| crystal | symmetry | case | measured | theory | remark | result |
|---|---|---|---|---|---|---|
| tetragonal CrRb3Br6 | I4/mmm | 8 GPa | - | PBEsol | - | unit-cell edge length a 7.377 Å; c 11.04 Å; theoretical density 4.355 g/cm^3; avg. NN distance rNN 2.574 Å; distance from rubidium to the closest atom in its first coordination shell 3.009 Å; longest Rb bond length in the first coordination shell 3.087 Å |
| rhombohedral BiFeO3 | R3c | +0.5% biaxial strain in the (0001) plane | unstrained BiFeO3 (R3c): density = 8.37 g/cm³; unstrained BiFeO3 (R3c): a = 5.575, c = 13.865 Å (polycrystal, 300 K, time-of-flight neutron diffraction) | PBE | - | unit-cell edge length a 5.647 Å; c 13.96 Å; theoretical density 8.083 g/cm^3; avg. NN distance rNN 2.027 Å; distance from oxygen to the closest atom in its first coordination shell 1.958 Å; longest O bond length in the first coordination shell 2.502 Å |
| monoclinic ordered W0.75Mo0.25Si2 | C2/m | ε_biax = +3% in the (001) plane, all other strains zero | - | MACE-MPA-0 (machine-learned potential) | - | elastic strain energy 49.19 meV atom⁻¹; avg. in-plane stress (+ = tension) 17.85 GPa |
| benitoite (TiBaSi3O9) | - | - | - | PBE | - | hole effective mass mh* harmonically averaged over directions 2.232 m0 |
| hexagonal SnC | P63mc | (0001) in-plane biaxial strain of +1% | - | r2SCAN | - | strain component in the direction normal to (0001) -0.340 % |
| orthorhombic MnRb2Te2 | Ibam | (001) in-plane biaxial strain of -1.5% | - | PET-OMat-S (machine-learned potential) | - | elastic strain energy 1.917 meV atom⁻¹; avg. in-plane stress (+ = tension) -0.522 GPa |
| trigonal CuPtCo | P3m1 | - | - | PET-OMat-S (machine-learned potential) | - | elastic modulus C44 61.53 GPa; Poisson's ratio (Voigt–Reuss–Hill average) 0.312; speed of sound (longitudinal, polycrystalline) 4.673 km s⁻¹; transverse acoustic velocity vT in polycrystalline form 2.443 km s⁻¹; Debye characteristic temperature from elastic data 345.1 K |
| rhombohedral SnPbSb2 | R3m | same cell size and shape as PbSnBi2 | - | LDA | - | calculated band gap 0.0 eV |
| orthorhombic GeSi2O6 | C222 | - | - | MACE-MPA-0 (machine-learned potential) | - | volume per atom 15 Å3/atom |
| trigonal ordered Ga0.75Al0.25N | P3m1 | (0001) in-plane biaxial strain of +1% | - | PBEsol | - | hole effective mass mh* harmonically averaged over directions 0.488 m0 |
| orthorhombic Al3Mg | Cmmm | - | - | PBEsol | - | K0 69 GPa |
| tetragonal ordered Sn0.1Si0.9 | I-4m2 | - | - | PBEsol | without LO-TO splitting | highest optical phonon frequency at Γ 491 1/cm |